C4H12Cl4N2Pt (Cmce): calculated and measured properties

Volume
- calculated, r2SCAN+rVV10: 11.28 Å³/atom
- lab: 11.59 Å³/atom (173 K, diffraction)